## rhombohedral La2AsTe in R-3m, +0.5% biaxial strain in the (11-20) plane
PET-OMat-S (machine-learned potential) results
minimum optical phonon frequency ω_min at the Γ point (imaginary modes negative): 92.93 cm^-1

## monoclinic PbSnK4Se2Te2 in Pm
revM06 results
computed E_g^dir: 3.011 eV

## trigonal Ge3C in P3m1, -2.4% biaxial strain in the (10-10) plane
r2SCAN meta-GGA results
remark: doubtful
ρ × λ (directional average): 43.80 10⁻¹⁶ Ω m²

## tetragonal B3N2P in I-4m2
DFT-LDA results
G_Hill: 266.4 GPa
VRH-averaged elastic modulus E: 607.0 GPa
elastic stiffness coefficient c11: 636.6 GPa
elastic stiffness coefficient c12: 48.11 GPa
elastic stiffness coefficient c13: 141.4 GPa

## InTlAl3Sb5 in Imm2
PET-OMat-S (machine-learned potential) results
remark: without LO-TO splitting
highest-frequency Γ mode without LO–TO splitting: 310 cm^-1

## calcite-type ScBO3 in R-3c
GGA-PBEsol results
bulk elastic modulus: 172 GPa
experiment: bulk modulus = 166 GPa (synchrotron powder XRD in a diamond anvil cell at room temperature)

## trigonal Cd2MgS3 in P-3m1, -0.5% biaxial strain in the (0001) plane
HSE06 hybrid DFT results
computed E_g^dir: 2.507 eV

## tetragonal CoMnLaP2 in I-4m2
HSE06 hybrid DFT results
density of states within about 0.2 eV of the Fermi energy: 0.467 states/eV per atom
G_Hill: 89.14 GPa
VRH-averaged elastic modulus E: 217.0 GPa
elastic stiffness coefficient c11: 324.7 GPa
elastic stiffness coefficient c12: 69.96 GPa
elastic stiffness coefficient c13: 91.17 GPa

## IrPdCuGa in F-43m, at 2.5 GPa
PET-OMat-S (machine-learned potential) results
remark: without LO-TO splitting
highest-frequency Γ mode without LO–TO splitting: 212 cm^-1

## triclinic AsPO2F2 in P1
optB86b-vdW results
remark: doubtful: it includes the strain energy of another functional's geometry
alloy formation enthalpy from the Cc parent compounds AsOF and POF: -16.98 meV per atom

## monoclinic In2AgSb in Cm
HSE06 hybrid DFT results
density of states within about 0.2 eV of the Fermi energy: 0.377 states/eV per atom

## hexagonal InAu5 in P-62m
GGA-PBEsol results
E_f: -0.10 eV per atom

## VMoTaO6 in P42nm
HSE06 hybrid DFT results
remark: not the ground state
highest spin moment of any atom: 1.659 μB

## HfNbInAl in P4mm
r2SCAN meta-GGA results
ρ_ph(300 K) in the ab plane: 16.49 uOhm cm
300 K lattice-scattering resistivity along c: 26.44 uOhm cm
electron-phonon mass enhancement parameter λ: 0.256
electron mean free path at 300 K: 10.58 nm

## orthorhombic ordered BaS0.2Se0.8 in Immm
LAK results
remark: doubtful: it includes the strain energy of another functional's geometry
E_f: -2.34 eV per atom

## Sn4SSeTe2 in R-3m
r2SCAN meta-GGA results
cell volume per atom: 28.9 Å³/atom